Simulation summary

We ran PBEsol on V3Pd2Pt [P4/mmm] (+2.4% uniaxial strain along [110]) and found that its density of states within about 0.2 eV of the Fermi level is 0.877 states/eV per atom, its energy relative to the unstrained cell is 4.562 meV/atom and its uniaxial stress, positive in tension is 4.403 GPa.
When tetragonal AlCo4Ti5 [No. 123] is calculated with PBEsol, the volume is 13 Å³ per atom.
We ran SCAN on B2 PdCu [Pm-3m] and found that its formation energy is -0.1 eV per atom. Experimentally, it has a formation enthalpy of -0.131 eV/atom.
We ran PBEsol on LiCuVF6 [P312] and found that its volume is 11 Å³ per atom.